Simulation summary

Compound	Space group	System	measured	Theory	Result
wurtzite gallium nitride	-	-	volume = 11.52 Å³/atom (diffraction)	revPBE+D3(BJ)	volume 12 Å³/atom
Be₄TeS₇	F4̄3m	-	-	DFT (PBE)	density 2.663 g/cm³; mean distance to the nearest neighbour 2.135 Å; lattice constant a 9.892 Å; mean distance from the S site to its first shell of neighbours 2.095 Å
InAuSr₄N₂	Amm2	uniaxial strain ε = +2.4% along [100]	-	SevenNet-l3i5 (machine-learned potential)	volume 26 Å³/atom
NbSiC₂	P3m1	+2% biaxial strain in (0001), no Poisson relaxation	-	PET-OMAD-S (machine-learned potential)	energy relative to the unstrained cell 12.66 meV/atom; mean in-plane stress, positive in tension 8.018 GPa